Computed values

Q: What does hybrid DFT (HSE06) give for the point defect V_Ge in rutile GeO2 (charge -3, spin 1/2, about C1 symmetry, nucleus: Ge with 6 O at 1.76 to 1.98 Å, 4.33 Å from the atom with the most spin)?
A: The ⁷³Ge quadrupolar coupling constant is 24.3 MHz, the η_EFG is 0.63 and the net unpaired spin inside the atomic Voronoi polyhedron is -0.001 electrons.

Task: estimate the HSE06 on r2SCAN+rVV10 geometries result for titanium-doped Hf0.5Zr0.5O2 in the polar Pca2_1 phase, Ti on 6.25% of cation sites ((111) film, -3% biaxial strain, one Hf15Zr15Ti2O64 SQS, lowest-barrier unconstrained switching path found, 32 f.u.).
Answer: calculated E_gap (at the transition state) 4.81 eV

Q: What does r2SCAN-D4//ωB97X-D3(BJ) give for the gas-phase dissociative electron attachment e⁻ + SbFBr → SbF + Br⁻ (remark: not checked against measurements)?
A: The thermodynamic energy threshold E_thr at 0 K is -0.43 eV.

Q: What does TASK on r2SCAN+rVV10 geometries give for an orthorhombic (Pca2_1) Hf0.5Zr0.5O2(001) ferroelectric capacitor with Mo(110) electrodes at zero bias (8 cation planes thick, ordered alloy, bcc Mo strained to fit the film, abrupt single-domain model, polarization counted from cubic fluorite, with 1 O added for each outermost cation at its top interface, polarized toward the top interface) (remark: the same calculation in HSE06 missed its lab check)?
A: The EC − EF at the interface that the polarisation points away from is 1.88 eV, the φBn at the interface where P points from the film into the electrode is 1.88 eV, the p-type SBH (polarization away from the interface) is 3.46 eV and the hole injection barrier at the electrode to which the polarization points is 3.46 eV.

Q: What does DFT (r2SCAN) give for YAlGe (space group Cmcm, #63) (setting with a shortest and b longest)?
A: The lattice parameter a is 4.035 Å, the length of lattice vector b is 10.472 Å and the cell length c is 5.758 Å.
As measured, it has a = 4.05, b = 10.44, c = 5.765 Å (cell quoted from a 1990 structure determination, on the paper's own axes).

Q: What does ωB97M-V//ωB97X-D3(BJ) give for the reaction InOF(g) + e⁻ → InF⁺(g) + O⁻(g) + e⁻ (remark: not checked against measurements)?
A: The thermodynamic energy threshold E_thr at 0 K is 10.42 eV.

Task: estimate the hybrid DFT (HSE06) result for N-doped amorphous In-Zn-O (one N_O, In:Zn = 2:1) (O site, host d(O–In) = 2.05, 2.10, 2.20, 2.34 Å, EF = E_CBM, μ = ½E(N2) and ½E(O2)) (remark: a learned potential made the glass; not checked against measurements, and a related check on crystals missed; one site in one model).
Answer: E_form, charge state +1 4.69 eV and E_form, charge state -1 5.26 eV

Task: estimate the ωB97M-V/SMD//B3LYP-D4 with no outer waters result for aqueous [Bi(NH3)(H2O)7]³⁺ (dodecahedral, singlet).
Answer: intrinsic atomic orbital partial charge on bismuth 1.81 e, intrinsic atomic orbital charge on the ammonia ligand 0.27 e, average net charge per water ligand from IAO population analysis 0.13 e and most positive H atomic charge (IAO) 0.435 e

Q: What does ωB97X-D3(BJ) give for an intermediate of the gas-phase ligand exchange Nb(N(CH3)2)5 + AlH3 → NbH(N(CH3)2)4 + AlH2(N(CH3)2) (S = 0, new bonds formed and old bonds not yet broken)?
A: The Nb–N distance (bond broken in the reaction) is 2.36 Å, the Mayer bond order of the Nb–N bond broken in the reaction is 0.35, the Al–H distance (bond broken in the reaction) is 1.67 Å, the Mayer bond order of the Al–H bond broken in the reaction is 0.55, the separation of the niobium and hydrogen atoms between which the reaction forms a bond is 2.00 Å and the MBO of the Nb–H bond that forms in the reaction is 0.35.

Task: estimate the r2SCAN+rVV10 result for a single Kr atom on freestanding graphene with a pore formed by removing one C₆ ring and replacing the 6 edge atoms with O (remark: r2SCAN+rVV10 missed its lab check on the few such cases measured).
Answer: ETS − E_sheet − E_gas for permeation 0.68 eV, adsorption energy at the physisorption minimum (negative for binding) -0.148 eV and permeation barrier height E(TS) − E(physisorbed) 0.83 eV

Q: What does DFT (r2SCAN) give for an O atom (bonded to 3 Ga; 2.70 Å from the defect) at an O vacancy (charge 0; the missing O was bonded to 3 Ga; nearest metals Ga at 1.3 Å, Ga at 1.8 Å, Ga at 1.9 Å, Ga at 3.2 Å and Ga at 3.4 Å) in amorphous Ga2O3 (remark: such values missed their lab check; a learned potential made the glass; includes a lasting rearrangement of the glass)?
A: The NQCC C_Q for ¹⁷O is 5.11 MHz and the quadrupolar asymmetry is 0.69.

Task: estimate the optB88-vdW//rev-vdW-DF2 result for CH3CHNH_ads on rhodium (111) (remark: the same calculation in rev-vdW-DF2 missed its lab check).
Answer: adsorption energy E_ads (negative = bound) -1.58 eV and E_f [CH4(g)/NH3(g)/H2(g) reference] 1.10 eV

Q: What does rev-vdW-DF2 give for cleavage of hydrogen from surface-bound Ru(OH), with RuO and H both staying adsorbed, on RuAl(100) terminated by aluminum (remark: this method missed its lab check)?
A: The forward barrier Ea,fwd, referenced to the adsorbed reactant is 1.03 eV.

Task: estimate the transition-state theory on r2SCAN+rVV10 (no better than guessing on published processes) result for the initial uptake of tetrakis(dimethylamido)zirconium after the inhibitor bis(dimethylamino)dimethylsilane (100 Pa; a layer with a one-molecule gap in each cell wherever it stays) on clean copper (111) versus OH-terminated amorphous SiO2 (4.1 OH/nm²) (partial pressure of the precursor: 10 Pa) (remark: this method missed its lab check on sticking probabilities; first steps on ideal surfaces, not a film's selectivity; one patch of a glass that a learned potential made; the slab has a lower form; this approach missed its lab check on selectivity; uptake on Cu(111) may be too high; uptake on SiO2 may be too high).
Answer: log10 uptake rate on Cu(111) minus log10 uptake rate on SiO2 at 150 °C 0.0, log10 uptake rate on Cu(111) minus log10 uptake rate on SiO2 at 250 °C 0.0 and log10 uptake rate on Cu(111) minus log10 uptake rate on SiO2 at 350 °C 0.0

Q: What does hybrid DFT (HSE06) give for an O atom (bonded to 2 Al at 1.73 to 1.76 Å with an angle of 115°; 3.3 Å from the defect's centre; 4.7 Å into the amorphous Al2O3 from the interface) at an O vacancy (charge 0; 5.2 Å into the amorphous Al2O3 from the interface) in a stack of a-ZrO2 on a-Al2O3 (remark: one small model of the interface)?
A: The IAO atomic charge of oxygen in the electronic ground state is -0.92 e.

Q: What does DFT (r2SCAN) give for an O atom (bonded to 1 In and 2 Ga; 3.11 Å from the defect) at interstitial H (charge +1; as a hydroxyl; nearest metals Ga at 2.6 Å, In at 2.6 Å, Ga at 2.7 Å, In at 2.8 Å and In at 3.0 Å) in amorphous oxide with a metal composition of In:Ga:Zn = 2:3:1 (remark: such values missed their lab check; a learned potential made the glass)?
A: The NQCC C_Q for ¹⁷O is 5.04 MHz and the quadrupolar asymmetry is 0.07.